Calculated properties

We ran PET-MAD-S 1.6 (machine-learned potential) on GaBP2 (P3m1) and found that its elastic constant C44 is 69.64 GPa.

Measurements on Ag (Fm-3m) find a C44 of 46.1 GPa (single crystal), a Poisson's ratio of 0.37 (polycrystal, 295 K), a longitudinal speed of sound of 3.65 km/s (isotropic), a transverse speed of sound of 1.61 km/s (isotropic) and a Debye temperature of 225 K (fcc). When Ag (elemental silver) (Fm-3m) is calculated with LDA, the elastic constant C44 is 58.24 GPa, the Poisson's ratio (Hill average) is 0.374, the longitudinal speed of sound in a polycrystal is 4.122 km/s, the transverse speed of sound in a polycrystal is 1.847 km/s and the elastic Debye temperature is 246.0 K.

When CdZnTe2 (I-42d) is calculated with MACE-MPA-0 (machine-learned potential), the elastic constant C44 is 23.43 GPa, the Poisson's ratio (Hill average) is 0.324, the longitudinal speed of sound in a polycrystal is 3.345 km/s, the transverse speed of sound in a polycrystal is 1.708 km/s and the elastic Debye temperature is 177.5 K.

We ran PBE on Ga3PAsSb (P3m1) (remark: doubtful) and found that its elastic constant C44 is 33.05 GPa, its Poisson's ratio (Hill average) is 0.259, its Vickers hardness (empirical estimate) is 4.923 GPa, its longitudinal speed of sound in a polycrystal is 4.536 km/s, its transverse speed of sound in a polycrystal is 2.587 km/s and its elastic Debye temperature is 293.4 K.

When Hg4ZnS5 (R3m) is calculated with PET-MAD-S 1.6 (machine-learned potential), the elastic constant C44 is 14.57 GPa, the Poisson's ratio (Hill average) is 0.376, the longitudinal speed of sound in a polycrystal is 3.355 km/s, the transverse speed of sound in a polycrystal is 1.496 km/s and the elastic Debye temperature is 172.5 K.

We ran vdW-DF-cx on PtS2 (P-3m1) and found that its elastic constant C44 is 49.86 GPa.

When ZrTiWN3 (P3m1) is calculated with PET-OMat-S (machine-learned potential), the elastic constant C44 is 173.4 GPa.

When TiMoN2 (R-3m) is calculated with MACE-MPA-0 (machine-learned potential), the elastic constant C44 is 142.0 GPa, the Poisson's ratio (Hill average) is 0.320, the longitudinal speed of sound in a polycrystal is 7.731 km/s, the transverse speed of sound in a polycrystal is 3.980 km/s and the elastic Debye temperature is 617.8 K.

When CdHgZn6S8 (P3m1) is calculated with PET-OMAD-S (machine-learned potential), the elastic constant C44 is 22.76 GPa, the Poisson's ratio (Hill average) is 0.328, the longitudinal speed of sound in a polycrystal is 4.682 km/s, the transverse speed of sound in a polycrystal is 2.370 km/s and the elastic Debye temperature is 288.7 K.

We ran SevenNet-l3i5 (machine-learned potential) on Sr2AlBiO6 (P4/mmm) and found that its elastic constant C44 is 76.46 GPa, its Poisson's ratio (Hill average) is 0.224, its longitudinal speed of sound in a polycrystal is 6.157 km/s, its transverse speed of sound in a polycrystal is 3.670 km/s and its elastic Debye temperature is 508.4 K.

When Ni4InGa (P-6m2) is calculated with MACE-MPA-0 (machine-learned potential), the elastic constant C44 is 18.39 GPa.

In experiments on Ru (P63/mmc), the longitudinal speed of sound is 6530 m/s. In experiments on Ru (hcp, P63/mmc), the Poisson's ratio is 0.25 (298 K, annealed) and the transverse speed of sound is 3740 m/s. In experiments on Ru (hexagonal, P63/mmc), the Debye temperature is 600 K (approximate). When fcc ruthenium metal is calculated with r2SCAN, the elastic constant C44 is 264.3 GPa, the Poisson's ratio (Hill average) is 0.250, the longitudinal speed of sound in a polycrystal is 6.954 km/s, the transverse speed of sound in a polycrystal is 4.014 km/s and the elastic Debye temperature is 556.4 K.

When fluorite-type PtSn2 (Fm-3m) is calculated with PBE, the elastic constant C44 is 21.07 GPa, the Poisson's ratio (Hill average) is 0.376, the longitudinal speed of sound in a polycrystal is 3.484 km/s, the transverse speed of sound in a polycrystal is 1.551 km/s and the elastic Debye temperature is 182.1 K.

When ScPtSb (F-43m) (in the ScNiSb lattice) is calculated with rev-vdW-DF2, the elastic constant C44 is 79.63 GPa, the Poisson's ratio (Hill average) is 0.352, the longitudinal speed of sound in a polycrystal is 5.355 km/s, the transverse speed of sound in a polycrystal is 2.562 km/s and the elastic Debye temperature is 323.0 K.

When Hg3ZnTe4 (P-4m2) is calculated with LDA, the elastic constant C44 is 24.13 GPa, the Poisson's ratio (Hill average) is 0.346, the longitudinal speed of sound in a polycrystal is 3.050 km/s, the transverse speed of sound in a polycrystal is 1.480 km/s and the elastic Debye temperature is 156.1 K.

We ran LDA on ZnGeN2 (zinc germanium nitride) (R3m) and found that its elastic constant C44 is 75.34 GPa.

We ran SevenNet-l3i5 (machine-learned potential) on Cu2CdSnO4 (P-3m1) and found that its elastic constant C44 is 9.95 GPa, its Poisson's ratio (Hill average) is 0.391, its longitudinal speed of sound in a polycrystal is 4.620 km/s, its transverse speed of sound in a polycrystal is 1.952 km/s and its elastic Debye temperature is 265.4 K.

As measured, Ta (Im-3m) has a C44 of 82.5 GPa (single crystal), a Poisson's ratio of 0.342 (fiber), a longitudinal speed of sound of 4100 m/s (bcc), a transverse speed of sound of 2.09 km/s (polycrystal) and a Debye temperature of 247 K (bcc, 0 K). When Ta (tantalum metal) (Im-3m) is calculated with PBEsol, the elastic constant C44 is 82.28 GPa, the Poisson's ratio (Hill average) is 0.345, the longitudinal speed of sound in a polycrystal is 4.248 km/s, the transverse speed of sound in a polycrystal is 2.067 km/s and the elastic Debye temperature is 265.7 K.

Experimentally, Au (Fm-3m) has a C44 of 42 GPa (fcc, 298 K). When fcc gold is calculated with PBEsol, the elastic constant C44 is 34.99 GPa.

When Ga2O3 (gallium(III) oxide) (R-3c) (in the Al2O3 lattice) is calculated with PET-MAD-S 1.6 (machine-learned potential), the elastic constant C44 is 131.2 GPa.

When LiInO2 (lithium indium oxide) (P4/nmm) is calculated with SevenNet-0+D3(BJ) (machine-learned potential), the elastic constant C44 is 23.90 GPa.

When Sc4YN5 (I4/mmm) is calculated with PET-OMAD-S (machine-learned potential), the elastic constant C44 is 149.8 GPa, the Poisson's ratio (Hill average) is 0.185, the longitudinal speed of sound in a polycrystal is 9.108 km/s, the transverse speed of sound in a polycrystal is 5.663 km/s and the elastic Debye temperature is 815.5 K.

We ran SevenNet-0 (machine-learned potential) on Cs2Sr2BrCl5 (I4/mmm) and found that its elastic constant C44 is 6.05 GPa, its Poisson's ratio (Hill average) is 0.297, its longitudinal speed of sound in a polycrystal is 3.317 km/s, its transverse speed of sound in a polycrystal is 1.784 km/s and its elastic Debye temperature is 175.6 K.

When HfMoN2 (P-6m2) is calculated with PET-MAD-S 1.6 (machine-learned potential), the elastic constant C44 is 149.5 GPa, the Poisson's ratio (Hill average) is 0.231, the longitudinal speed of sound in a polycrystal is 6.127 km/s, the transverse speed of sound in a polycrystal is 3.622 km/s and the elastic Debye temperature is 543.8 K.

We ran MACE-MPA-0 (machine-learned potential) on MgRh4O8 (R3m) and found that its elastic constant C44 is 25.02 GPa, its Poisson's ratio (Hill average) is 0.384, its longitudinal speed of sound in a polycrystal is 5.092 km/s, its transverse speed of sound in a polycrystal is 2.207 km/s and its elastic Debye temperature is 321.3 K.

When InGaAlP3 (P3m1) is calculated with PET-MAD-S 1.6 (machine-learned potential), the elastic constant C44 is 36.35 GPa, the Poisson's ratio (Hill average) is 0.265, the Vickers hardness (empirical estimate) is 6.187 GPa, the longitudinal speed of sound in a polycrystal is 5.794 km/s, the transverse speed of sound in a polycrystal is 3.279 km/s and the elastic Debye temperature is 386.8 K.

We ran PBEsol on Ga2AlP2Sb (P3m1) and found that its elastic constant C44 is 34.96 GPa, its Poisson's ratio (Hill average) is 0.268, its Vickers hardness (empirical estimate) is 5.832 GPa, its longitudinal speed of sound in a polycrystal is 5.361 km/s, its transverse speed of sound in a polycrystal is 3.019 km/s and its elastic Debye temperature is 352.3 K.

When Cs2TaNbO6 (P4/mmm) is calculated with MACE-MPA-0+D3(BJ) (machine-learned potential), the elastic constant C44 is 106.3 GPa, the Poisson's ratio (Hill average) is 0.235, the longitudinal speed of sound in a polycrystal is 6.522 km/s, the transverse speed of sound in a polycrystal is 3.838 km/s and the elastic Debye temperature is 522.8 K.

We ran PET-OMat-S (machine-learned potential) on B2SbP (P-4m2) and found that its elastic constant C44 is 120.5 GPa, its Poisson's ratio (Hill average) is 0.169, its Vickers hardness (empirical estimate) is 15.21 GPa, its longitudinal speed of sound in a polycrystal is 7.193 km/s, its transverse speed of sound in a polycrystal is 4.539 km/s and its elastic Debye temperature is 605.7 K.

When Sc5Ga2N7 (R-3m) is calculated with MACE-MPA-0 (machine-learned potential), the elastic constant C44 is 105.2 GPa, the Poisson's ratio (Hill average) is 0.251, the longitudinal speed of sound in a polycrystal is 8.530 km/s, the transverse speed of sound in a polycrystal is 4.919 km/s and the elastic Debye temperature is 732.4 K.

We ran PET-OMat-S (machine-learned potential) on Cs2LiSbI6 (P4/mmm) and found that its elastic constant C44 is 2.96 GPa.

When PdCuSn2 (P3m1) is calculated with MACE-MPA-0 (machine-learned potential), the elastic constant C44 is 37.04 GPa, the Poisson's ratio (Hill average) is 0.371, the longitudinal speed of sound in a polycrystal is 3.647 km/s, the transverse speed of sound in a polycrystal is 1.652 km/s and the elastic Debye temperature is 204.0 K.